Computed values

SnTi2O6 [P42/mnm] was studied in r²SCANh, of the electrons alone, at long wavelengths, where its birefringence magnitude equals 0.136 and its refractive index equals 2.316. Within HSE06, of the electrons alone, at long wavelengths, zinc-blende MgO is found to have a birefringence magnitude of 0.000 and a refractive index of 1.662. Experiment gives MgO (periclase, Fm-3m) a refractive index of 1.74 (visible light). α-quartz-type GaAsO4 was studied in r²SCANh, of the electrons alone, at long wavelengths, where its birefringence magnitude equals 0.024 and its refractive index equals 1.673. HfK2F6 [C2/c] was studied in r²SCAN0, of the electrons alone, at long wavelengths, where its birefringence magnitude equals 0.023 and its refractive index equals 1.453. Measurements on it find a refractive index of 1.449 (monoclinic, single crystal, least principal value). Within r²SCAN, of the electrons alone, at long wavelengths, ordered Sc0.25Al0.75N [Amm2] is found to have a birefringence magnitude of 0.024 and a refractive index of 2.218. Within r²SCAN, of the electrons alone, at long wavelengths, weberite Ca2Sb2O7 is found to have a birefringence magnitude of 0.018 and a refractive index of 1.910. Within r²SCANh, of the electrons alone, at long wavelengths, Ta3O7F [Cmm2] is found to have a birefringence magnitude of 0.332 and a refractive index of 2.168. Within HSE06, on the structure from r²SCAN+U, of the electrons alone, at long wavelengths, Mn2CoO4 [I41/amd] is found to have a birefringence magnitude of 0.295 and a refractive index of 2.209. Al2GaN3 [Cm] was studied in r²SCANh, of the electrons alone, at long wavelengths, where its birefringence magnitude equals 0.037 and its refractive index equals 2.103. Experiment gives Al2GaN3 (alloy, P63mc) a refractive index of 2.176 (film, in the basal plane, prism coupling at 632.8 nm). Ca2K3SbO6 [C2/m] was studied in r²SCAN0, of the electrons alone, at long wavelengths, where its birefringence magnitude equals 0.049 and its refractive index equals 1.705. Zn3Mn9O16 [P-4m2] was studied in HSE06, on the structure from r²SCAN, of the electrons alone, at long wavelengths, where its birefringence magnitude equals 0.257 and its refractive index equals 2.138. Within HSEsol, of the electrons alone, at long wavelengths, Tl2SeBr4Cl2 [I4/mmm] is found to have a birefringence magnitude of 0.109 and a refractive index of 2.261. ZnO was studied in B3LYP, of the electrons alone, at long wavelengths, where its birefringence magnitude equals 0.011 and its refractive index equals 1.957. Experiment gives ZnO (P63mc) a size of the birefringence of 0.016 (hexagonal, at 589 nm) and a refractive index of 2.02. ZnMnTi2O6 [R3] was studied in HSE06, on the structure from r²SCAN+U, of the electrons alone, at long wavelengths, where its birefringence magnitude equals 0.186 and its refractive index equals 2.228. Within r²SCANh, of the electrons alone, at long wavelengths, ordered AlSb0.5P0.5 [I-42d] is found to have a birefringence magnitude of 0.005 and a refractive index of 2.944. Within HSEsol, of the electrons alone, at long wavelengths, SnLi2TeO6 [Pnn2] is found to have a birefringence magnitude of 0.116 and a refractive index of 1.837. MnGeO3 ilmenite was studied in HSE06, on the structure from r²SCAN+U, of the electrons alone, at long wavelengths, where its birefringence magnitude equals 0.036 and its refractive index equals 1.968. As measured, MnGeO3 (orthopyroxene (enstatite type), Pbca) has a refractive index of 1.833 (single crystal, at 589 nm, middle principal value). ZrOTe [P4/nmm] was studied in HSE06, of the electrons alone, at long wavelengths, where its birefringence magnitude equals 0.907 and its refractive index equals 2.955. In5CuS8 [F-43m] was studied in r²SCAN, of the electrons alone, at long wavelengths, where its birefringence magnitude equals 0.000 and its refractive index equals 2.737. TaCuO3 [C2/m] was studied in r²SCANh, of the electrons alone, at long wavelengths, where its birefringence magnitude equals 0.149 and its refractive index equals 2.105. ZrSiO4 [I41/amd] was studied in r²SCANh, of the electrons alone, at long wavelengths, where its birefringence magnitude equals 0.051 and its refractive index equals 1.926. When it is measured, the size of the birefringence is 0.055 (zircon, at 589 nm) and the refractive index is 1.925 (zircon, at 589 nm). ordered MgSe0.5S0.5 [P-4m2] was studied in r²SCAN, of the electrons alone, at long wavelengths, where its birefringence magnitude equals 0.001 and its refractive index equals 2.003. SnCdNa2S4 [I-4] was studied in HSEsol, of the electrons alone, at long wavelengths, where its birefringence magnitude equals 0.027 and its refractive index equals 2.018. Y4Ba3O9 [R32] was studied in r²SCAN0, of the electrons alone, at long wavelengths, where its birefringence magnitude equals 0.016 and its refractive index equals 1.882. Within r²SCAN0, of the electrons alone, at long wavelengths, Ba3GeO5 [I4/mcm] is found to have a birefringence magnitude of 0.001 and a refractive index of 1.840. Experiment gives Ba3GeO5 (tetragonal) a refractive index of 1.9 (at 589 nm, least principal value). Within r²SCAN, of the electrons alone, at long wavelengths, Sc2CdO4 [Fd-3m] is found to have a birefringence magnitude of 0.000 and a refractive index of 2.049. BaAl2Sb2O7 [R32] was studied in HSE06, of the electrons alone, at long wavelengths, where its birefringence magnitude equals 0.106 and its refractive index equals 1.766. Within PBEsol+U, on the structure from r²SCAN+U, of the electrons alone, at long wavelengths, Nb-1212 (NbCu2GdSr2O8) [I4/mcm] is found to have a birefringence magnitude of 0.431 and a refractive index of 2.550. Within r²SCANh, of the electrons alone, at long wavelengths, RbCuO2 [Cmcm] is found to have a birefringence magnitude of 0.810 and a refractive index of 1.854. Within r²SCAN, of the electrons alone, at long wavelengths, TaZn2N3 [Cmc21] is found to have a birefringence magnitude of 0.061 and a refractive index of 2.523. Within PBE0, of the electrons alone, at long wavelengths, BeLiBO3 [P-1] is found to have a birefringence magnitude of 0.081 and a refractive index of 1.600. Within HSE06, of the electrons alone, at long wavelengths, InScS3 [Cmc21] is found to have a birefringence magnitude of 0.483 and a refractive index of 2.272.